DFT results

At the GGA-PBE level, orthorhombic Al2 In1 P3 (Pmm2) ((010) plane strained biaxially by -2.4%) shows a maximum first-shell bond length around aluminum of 2.400 Å and an ε⊥ (normal to the (010) plane) of 1.645 %. According to GW (G0W0@PBEsol), trigonal Ge1 Si2 (P-3m1) ((0001) plane strained biaxially by -1%) has a theoretical VBM–CBM gap of 0.89 eV. At the GGA-PBEsol level, CuCo2BiO4 (C2/m) (at 20 GPa) shows a cell parameter a of 12.39 Å, a b-axis lattice constant of 2.848 Å, a lattice parameter c of 4.660 Å, a ρ_calc of 9.262 g/cm3, an average distance from each atom to its closest neighbor of 1.914 Å and a shortest Cu–neighbor distance in the first coordination shell of 2.048 Å. At the GGA-PBE level, orthorhombic Si1 Ti1 (Cmmm) ((001) plane strained biaxially by +3%) shows a mean density of states in a window of roughly ±0.2 eV centred on EF of 0.628 states/eV per atom, an energy difference ΔE with respect to the unstrained lattice of 14.89 meV/atom and a ⟨σ∥⟩ (tension positive) of 5.213 GPa. According to GGA-PBE, orthorhombic Al1 B1 N1 Sb1 (Pmm2) has a mean density of states in a window of roughly ±0.2 eV centred on EF of 0.292 states/eV per atom and an average vF of 6.533 10⁵ m/s. At the GGA-PBEsol level, Cr2PAs (Pmn21) shows a theoretical VBM–CBM gap of 0.00 eV. At the GGA-PBE level, orthorhombic O1 Ta1 Te1 (Cmmm) shows a mean density of states in a window of roughly ±0.2 eV centred on EF of 0.618 states/eV per atom, a GH of 59.06 GPa and an isotropic Young's modulus in the Voigt–Reuss–Hill (VRH) scheme of 154.1 GPa. At the GGA-PBE level, orthorhombic Al8 Ta2 Ti1 W1 (Imm2) shows a mean density of states in a window of roughly ±0.4 eV centred on EF of 0.511 states/eV per atom. According to r²SCAN+D3(BJ), WHfS2Se2 (Pm) (on the lattice of WMoS2Se2) has a mean density of states in a window of roughly ±0.4 eV centred on EF of 0.431 states/eV per atom. According to SevenNet-l3i5 (machine-learned potential), trigonal La1 O3 Y1 (P3m1) has an enthalpy of formation of -3.44 eV atom⁻¹. At the PBEsol+D3(BJ) level, dhcp Al (P63/mmc) shows a volume per atom of 15.7 A^3/atom. Experimentally, Al (Fm-3m) has a volume of 16.41 Å³/atom (diffraction). According to RPBE+D3, rhombohedral Bi2 S1 Te2 (R3m) (at 1.5 GPa) has a theoretical direct band gap of 0.558 eV. Experiment gives Bi2 S1 Te2 (R-3m) at ambient pressure a band gap of 0.22 eV (polycrystal, from the Seebeck coefficient against temperature). At the SevenNet-0 (machine-learned potential) level, Te2SO9 (Cmmm) shows a lowest q = 0 optical phonon frequency ν_opt (minus sign if imaginary) of -755.2 cm-1. According to GGA-PBEsol, Cr2HfCN2 (I4/mmm) (remark: not the ground state) has a ρ_calc of 9.016 g/cm3, an average distance from each atom to its closest neighbor of 2.018 Å, a cell parameter a of 3.084 Å, a lattice parameter c of 12.49 Å and an average Cr-site bond length (6 nearest neighbors) of 2.132 Å. At the GGA-PBE level, trigonal Cd1 Se3 Zn2 (P3m1) (+1.5% axial strain in the [11-20] direction) shows an effective mass of electrons of 0.08 mₑ. According to r²SCAN, FePdAgIn (F-43m) has a magnetization M of 0.85 μB/atom. At the PW91 level, orthorhombic Ge1 Hf2 Nb1 O8 (Amm2) (keeping the Hf2ZrNbO8 lattice) shows a mean density of states in a window of roughly ±0.4 eV centred on EF of 0.108 states/eV per atom. According to GGA-PBE, beta-Si3N4 (P63/m starting geometry) (remark: doubtful: it includes the strain energy of another functional's geometry) has an enthalpy of formation of -1.09 eV atom⁻¹. Experiment gives it a formation enthalpy of -828 kJ/mol (powder, 298.15 K, fluorine combustion calorimetry). According to GGA-PBE, MgCu2-type SrAl2 (Fd-3m) has a ρ_calc of 3.300 g/cm3, an average distance from each atom to its closest neighbor of 3.100 Å, a cell parameter a of 8.291 Å and an average Al-site bond length (6 nearest neighbors) of 2.931 Å. When it is measured, a = 8.325 Å. When SrAl2 (orthorhombic, Imma) is measured, the density is 3.12 g/cm³. According to GGA-PBEsol, a 2D sheet of Ca1 Cl2 (uniaxial strain of -3% in the sheet plane, transverse to the shortest primitive vector) has a conduction band minimum below the vacuum level of 2.54 eV. According to r²SCAN, tetragonal Ti1 V1 Zn6 (P4/mmm) (+1.5% axial strain in the [110] direction) has a volume per atom of 14.1 A^3/atom. At the PW91 level, rhombohedral ordered Cd0.25Zn0.75O (R3m) shows a theoretical VBM–CBM gap of 0.18 eV. When Cd0.25Zn0.75O (alloy, P63mc) is measured, the band gap is 2.46 eV (film, near-band-edge luminescence). According to GGA-PBE, tetragonal Ba3 O5 Ti1 (I4/mcm) (at 4 GPa) has a volume per atom of 17.4 A^3/atom. According to GGA-PBEsol, monoclinic H2 Na2 O1 S1 (Pm) has a volume per atom of 14.0 A^3/atom. At the WC level, B2 RuGa (Pm-3m) shows a mean density of states in a window of roughly ±0.2 eV centred on EF of 0.871 states/eV per atom and an average vF of 4.919 10⁵ m/s. According to DFT-LDA, trigonal Al3 N1 P1 Sb1 (P3m1) (+3% axial strain in the [11-20] direction) has a mean density of states in a window of roughly ±0.2 eV centred on EF of 0.233 states/eV per atom, an energy difference ΔE with respect to the unstrained lattice of 4.104 meV/atom and a uniaxial stress (tension positive) of 2.228 GPa. According to r²SCAN, tetragonal Al1 As3 In2 (I-4m2) (uniaxially strained by -3% along [110], zero transverse strain) has an energy difference ΔE with respect to the unstrained lattice of 7.154 meV/atom and a uniaxial stress (tension positive) of -2.894 GPa. At the PBE+D3(BJ) level, trigonal Bi1 Br1 Sn1 (P3m1) (at 1 GPa) shows a mean density of states in a window of roughly ±0.2 eV centred on EF of 0.374 states/eV per atom and an average vF of 8.931 10⁵ m/s. According to GGA-PBEsol, rutile GeO2 (P42/mnm) (at 6 GPa) has an orientationally averaged effective hole mass (harmonic average) of 1.235 mₑ. At the GGA-PBEsol level, tetragonal ordered Zr0.75Hf0.25O2 (P-4m2) ((001) plane strained biaxially by -2%) shows a volume per atom of 10.7 A^3/atom. According to PET-OMat-S (machine-learned potential), trigonal Al1 C1 Ta1 Ti1 (P-3m1) ((0001) plane strained biaxially by +3%) has an energy difference ΔE with respect to the unstrained lattice of 24.59 meV/atom and a ⟨σ∥⟩ (tension positive) of 8.766 GPa. At the r²SCAN level, trigonal Al1 Ga2 P3 (P-3m1) shows a mean density of states in a window of roughly ±0.2 eV centred on EF of 0.456 states/eV per atom.